First-principles data

## C7H5P (space group #7)
HSE06+D3 results
electron effective mass: 2.21 m_e

## SrAu5Zn (space group #119)
PBEsol results
E_form: -0.41 eV/atom

## NaLiZnTe2 (space group #156)
SevenNet-0+D3(BJ) (machine-learned potential) results
E_form: -0.77 eV/atom

## Ge-III, +0.5% (001) biaxial strain
r2SCAN+rVV10 results
average volume per atom: 20.9 A^3/atom
observed: unstrained Ge (P43212): volume 20.45 Å³/atom (diffraction)

## ErIrSi3 (space group #107)
PBEsol results
average volume per atom: 16.8 A^3/atom

## Sb2O3 (space group #186)
PBEsol results
electron effective mass: 0.40 m_e

## Pd3Ni5 (space group #123)
EAM (force field) results
remark: without LO-TO splitting
maximum zone-center phonon frequency (no LO-TO splitting): 272 cm⁻¹

## GdNbO4 (space group #15)
SevenNet-l3i5 (machine-learned potential) results
average volume per atom: 13.1 A^3/atom

## ordered SrLaSb0.75As0.25 (space group #38)
PBEsol results
E_form: -0.92 eV/atom

## Sc2Fe3Ir (space group #166), ferromagnetic alignment
v2-sregTM results
calculated band gap Eg: 0.00 eV

## Ge2Si9C5 (space group #160)
PET-OMAD-S (machine-learned potential) results
lowest zone-centre optic mode frequency (negative when imaginary): 40.00 cm⁻¹

## KHgNO3Cl2 (space group #194)
LAK results
calculated direct band gap: 3.889 eV

## Pd2C (space group #140)
PBEsol results
E_form: 0.86 eV/atom

## AgCo5Al6 (space group #65)
SevenNet-l3i5 (machine-learned potential) results
E_form: -0.51 eV/atom

## WRu3CoSi5 (space group #99), -2.4% (001) biaxial strain
HSE12s results
average volume per atom: 11.7 A^3/atom

## Zr3Se2Te4 (space group #164)
WC results
density of states within about 0.2 eV of the Fermi energy: 0.308 states/eV per atom